crystal & symmetry & case & functional & result & lab value \\
\hline
La2NiRuO6 & P21/c & - & PBE+U & a-axis lattice constant 5.587 Å; b-axis lattice constant 5.687 Å; c-axis lattice parameter 9.678 Å; β (conventional cell) 125.2 ° & a = 5.569, b = 5.598 Å (diffraction, on the paper's own axes) \\
Al3GaAs4 & P-43m & -0.75% biaxial strain in the (111) plane & GGA-PBEsol & a-axis lattice constant 5.656 Å; density 4.133 g/cm^3; average nearest-neighbor distance ⟨d_NN⟩ 2.447 Å; distance from gallium to the closest atom in its first coordination shell 2.448 Å; largest Ga–ligand distance in the first coordination shell 2.458 Å; out-of-plane strain normal to (111) 0.400 % & - \\
monoclinic Y3InN4 & C2/m & C2/m order with 42% unlike pairs & r²SCAN & a-axis lattice constant 11.29 Å; b-axis lattice constant 3.435 Å; c-axis lattice parameter 5.936 Å; density 6.400 g/cm^3; average nearest-neighbor distance ⟨d_NN⟩ 2.410 Å & - \\
tetragonal CoAgCu2 & P4/mmm & at 7.5 GPa & GGA-PBE & a-axis lattice constant 2.632 Å; c-axis lattice parameter 7.272 Å; density 9.687 g/cm^3; average nearest-neighbor distance ⟨d_NN⟩ 2.523 Å; distance from cobalt to the closest atom in its first coordination shell 2.486 Å; largest Co–ligand distance in the first coordination shell 2.632 Å & - \\
cubic SrNiAs & P2_13 & - & GGA-PBE & a-axis lattice constant 6.402 Å & - \\
tetragonal CoAgCu6 & P4/mmm & -2% biaxial strain in the (001) plane & GGA-PBE & a-axis lattice constant 3.630 Å; c-axis lattice parameter 7.513 Å; density 9.191 g/cm^3; average nearest-neighbor distance ⟨d_NN⟩ 2.544 Å; distance from silver to the closest atom in its first coordination shell 2.567 Å; largest Ag–ligand distance in the first coordination shell 2.690 Å & - \\
β-cristobalite SiO2 & I-42d & - & GGA-PBE & a-axis lattice constant 5.042 Å; c-axis lattice parameter 7.383 Å; density 2.127 g/cm^3; average nearest-neighbor distance ⟨d_NN⟩ 1.626 Å; distance from silicon to the closest atom in its first coordination shell 1.626 Å; largest Si–ligand distance in the first coordination shell 1.626 Å & a = 5.07, c = 7.17 Å (β-cristobalite); SiO2 (phase not stated): density 2.6 g/cm³ (not fused silica) \\
tetragonal CoIn3 & P4_2/mnm & -1.5% biaxial strain in the (001) plane & GGA-PBEsol & a-axis lattice constant 6.668 Å; c-axis lattice parameter 7.111 Å; density 8.474 g/cm^3; average nearest-neighbor distance ⟨d_NN⟩ 2.565 Å; distance from cobalt to the closest atom in its first coordination shell 2.542 Å; largest Co–ligand distance in the first coordination shell 2.813 Å & unstrained CoIn3 (P42/mnm): a = 6.828, c = 7.091 Å (single crystal, single-crystal XRD) \\